First-principles data

PBEsol run on Ge4H, two-dimensional structure, F substitution at the outermost H sites finished: average nearest-neighbor distance = 2.175 Å, thickness t measured between outermost atomic centres = 14.06 Å, substituent–host nearest-neighbor distance in the film = 1.759 Å
PBE run on delta-MoN [P63mc], neutral Mo vacancy (site 1 of 2), 32-atom cell finished: electronic density of states near the Fermi level (within about 0.4 eV) = 0.440 states/eV per atom
r2SCAN run on Ga3Ti [Pm-3m], neutral Ga antisite on the Ti site (Ga_Ti), 32 atoms per supercell finished: average displacement of first-nearest-neighbor atoms away from the defect site = -0.009 Å, maximum atomic displacement in the host lattice = 0.009 Å
MEAM (force field) run on PdNi5 [C2/m], (100) surface, 11.3 Å film finished: surface energy per unit area = 1.90 J/m²
PET-OMat-S (machine-learned potential) run on InN2Sc [R-3m], substitutional Pb impurity at the Sc site (Pb_Sc), 1/7 substitution finished: substitutional energy = 6.50 eV
r2SCAN run on elemental phosphorus, two-dimensional structure finished: EA = 4.24 eV
PBEsol run on AsCrLaS [P4/nmm] finished: electronic density of states near the Fermi level (within about 0.4 eV) = 0.296 states/eV per atom, maximum spin magnetic moment on a single atom = 2.821 μB
LDA run on 2H epsilon-gallium monoselenide, two-dimensional structure, 3 layers thick finished: calculated direct band gap = 1.336 eV; vs lab value: bulk GaSe (ε, P-6m2): smallest direct gap 2.13 eV (single crystal, 4.2 K, magneto-optical absorption)
r2SCAN run on zinc-blende ZnO finished: bulk modulus = 150 GPa; vs lab value: ZnO (zincite, P63mc): bulk modulus 139.4 GPa (polycrystal, 298 K, adiabatic, 99% dense, ultrasonic interferometry)
PBE run on STeZn2 [R3m], (11-20)-oriented surface, 8.1 Å thin film finished: valence band maximum below the vacuum level = 5.47 eV
PET-OMat-S (machine-learned potential) run on MgAu2PbSn2 [R3m], Bi substituting for Pb, 1 in 4 finished: substitutional energy = 0.15 eV
LDA run on rutile magnesium difluoride [P42/mnm], (110)-oriented surface, 13.1 Å thin film finished: valence band maximum below the vacuum level = 9.13 eV
r2SCAN+D3(BJ)-ATM run on CaClF [P63/mmc], substitutional Sc impurity at the Ca site (Sc_Ca), 1/8 substitution finished: total spin moment m_s of the cell = 1 μB, maximum spin magnetic moment on a single atom = 0.520 μB
PBEsol+D3 run on CdI2-type magnesium dibromide, neutral Li at an interstitial site (Li_i), in-plane strain: -0.5% biaxial, plane: (0001), cell size: 27 atoms, μ_Br at the Br-rich limit (remark: doubtful: it includes the strain energy of another functional's geometry) finished: formation energy E_f = 1.22 eV
PBE run on YTaO4 [I-4m2] finished: formation energy per atom = -3.23 eV atom⁻¹; vs lab value: YTaO4 (M' monoclinic, P2/c): formation enthalpy -2067 kJ/mol, or -3.571 eV/atom (powder, 298 K, oxide melt solution calorimetry with literature oxide enthalpies)
PET-OMAD-S (machine-learned potential) run on MoSn6W2 [C222] finished: G_Hill = 68.66 GPa, VRH Young's modulus = 177.3 GPa, maximum zone-centre vibrational frequency of the computational cell = 211.2 cm^-1, mixing enthalpy with respect to P6222 MoSn2 and P6222 WSn2 = -0.756 meV per atom, ν_VRH = 0.291, polycrystalline longitudinal sound velocity = 4.532 km/s